1. ordered Hf₀.₆Zr₀.₄N in C2/m: PET-MAD-S 1.6 (machine-learned potential) mean atomic volume 11.9 Å³/atom
2. ordered Mg₀.₅Hg₀.₅S in R3m, ε_biax = +1.5% in the (0001) plane: DFT (r2SCAN) lowest zone-center optical phonon frequency (negative if imaginary) 45.10 1/cm
3. YNbO4 in P-4m2: optB88-vdW computed direct band gap 1.955 eV; vs experiment: YNbO4 (monoclinic fergusonite, C2/c): band gap = 4.56 eV (powder, 300 K, diffuse reflectance)
4. AuGa₃ in Pm3̄n, pressurized to 5 GPa: DFT (r2SCAN) unit-cell parameter a 5.106 angstrom, calculated density 10.13 g/cm3, mean nearest-neighbor separation 2.629 angstrom, smallest first-neighbour distance of gold 2.855 angstrom, distance from gold to the furthest atom in its first coordination sphere 2.855 angstrom, change in cell volume -5.703 %
5. Sb2S3 in C2/m: PBE+D3(BJ) ΔEf -0.34 eV atom⁻¹; vs experiment: Sb2S3 (amorphous): formation enthalpy = -147 kJ/mol (298 K)
6. SnS2 in Fd-3m, -1% uniaxial strain along [110]: HSEsol computed bandgap energy 1.91 eV; vs experiment: unstrained SnS2 (P-3m1): band gap = 2.34 eV (indirect absorption edge at 5-300 K)
7. ordered WTaS₀.₅Se₃.₅ in P3m1: DFT (r2SCAN) density of states within about 0.4 eV of the Fermi energy 0.342 states/eV per atom
8. MgInP2C2 in Pmm2, on the lattice of MgInB2C2: DFT (PBE) density of states within about 0.2 eV of the Fermi energy 0.421 states/eV per atom
9. AlAg in R-3m: revPBE mean atomic volume 17.3 Å³/atom
10. lanthanum copper oxysulfide in P4/nmm, ε_biax = -1% in the (001) plane: DFT (PBEsol) E_strained − E_unstrained 1.864 meV per atom, mean biaxial stress (tension positive) -1.765 GPa
11. Hg₄S₆Si in Cc: DFT (PBEsol) (remark: doubtful) mean atomic volume 23.3 Å³/atom; vs experiment: volume = 22.96 Å³/atom (diffraction)
12. yttrium scandate in P6₃/mmc, +1.6% [11̄00] uniaxial strain, lateral dimensions fixed: hybrid DFT (HSE06) computed bandgap energy 4.87 eV; vs experiment: YScO3 (phase not stated): band gap = 5.8 eV (film, co-sputtered on Ge)
13. ordered Sn₀.₂Si₀.₃Ge₀.₅ in C2: GLLB-SC hole effective mass (harmonic mean over directions) 0.112 m_e
14. Sr2RhO4 in I4/mmm, at 15 GPa: DFT (PBEsol) change in cell volume -8.474 %
15. AlAuNi₂Sb₂ in R3m, ε_biax = -2.4% in the (0001) plane: DFT (PBE) density of states within about 0.2 eV of the Fermi energy 0.382 states/eV per atom
16. ordered AgTa₀.₅Nb₀.₅O₃ in R3, ε_biax = +4.5% in the (0001) plane: DFT (PBE) (remark: doubtful) hole effective mass (harmonic mean over directions) 2.719 m_e
17. aluminium chloride in Pm3̄m: PBE+D3(BJ) (remark: doubtful: it includes the strain energy of another functional's geometry) total energy with respect to the R3̄c structure 192.4 meV per atom
18. C₃InN₆Sc in R3c: MACE-MPA-0 (machine-learned potential) ΔEf -0.43 eV atom⁻¹
19. In2SeS in P3m1, at 6 GPa: PBEsol+D3(BJ) computed direct band gap 0.714 eV
20. ordered ZnS₀.₇₅Te₀.₂₅ in Cm: DFT (PBE) ΔEf -0.66 eV atom⁻¹
21. GeRb₂Se₃ in C2/m, uniaxial strain ε = -2.4% along [001]: DFT (PBE) computed bandgap energy 1.49 eV
22. Ba₂HfNbO₆ in P4/mmm: DFT (PBE) ΔEf -3.21 eV atom⁻¹
23. Al₁₀NbW in P312, ε_biax = +1% in the (0001) plane: DFT (r2SCAN) (remark: doubtful) density of states within about 0.4 eV of the Fermi energy 0.272 states/eV per atom
24. In6Te2Se3S in Cm: DFT-LDA (remark: doubtful: it includes the strain energy of another functional's geometry) ΔEf -0.41 eV atom⁻¹